Simulation summary

* Fe2PtPdNi2 (P4/mmm): GGA-PBEsol cell volume per atom 12.4 Å^3/atom
* D0a MoNi3, (010) in-plane biaxial strain of -2.4%: r²SCAN cell volume per atom 11.2 Å^3/atom [measured: unstrained MoNi3 (Pmmn): volume = 11.90 Å³/atom (diffraction)]